Simulation summary

chalcopyrite MgSiAs2 (I-42d), (110) surface, 10.5 Å film / HSEsol / computed band gap 1.54 eV [measured: bulk MgSiAs2 (I-42d): band gap = 1.83 eV]